DFT results

Rh-Au-In compound Rh4AuIn3 (P4/mmm, No. 123); vdW-DF-cx; calculated band gap: 0.00 eV
thortveitite (scandium disilicate), 5 GPa; DFT-HSE06; calculated band gap: 6.51 eV
CdZn2HgSe3Te (Cm), Cm order with 50% unlike pairs; GW (G₀W₀@r2SCAN); calculated band gap: 1.01 eV
delafossite AgInO2 (R-3m), +2.4% shear strain between [11-20] and [0001]; DFT-r2SCAN; calculated band gap: 0.70 eV [observed: unstrained AgInO2 (α, delafossite, R-3m): band gap = 1.92 eV]
cadmium metastannate (CdSnO3) (R3c, No. 161), R3 configuration, 100% heteroatomic pairs; DFT-HSE06; calculated band gap: 2.47 eV [observed: CdSnO3 (Pnma): band gap = 3.0 eV (powder)]
YScCO (P63mc); ωB97X; calculated band gap: 6.79 eV
yttrium gold silicide (Y2Au3Si) (Pmm2, No. 25), (100) biaxial strain, ε = +1.5%; DFT-r2SCAN; calculated band gap: 0.00 eV
rhenium iron silicide (ReFe2Si3) (Cmmm, No. 65); PBEsol+SOC; calculated band gap: 0.00 eV
tungsten molybdenum oxide (WMoO6), two-dimensional (2D) nanosheet, strained +1.6% along both in-plane axes; GW (G₀W₀@PBE); calculated band gap: 3.88 eV
zirconium nickel silicide (ZrNi2Si2) (I4/mmm, No. 139); TM; calculated band gap: 0.00 eV
LaBiSc2O6 (Pmn21); DFT-HSE06; calculated band gap: 4.34 eV
barium niobium boride (BaNbB4) (P6/mmm, No. 191); TM; calculated band gap: 0.00 eV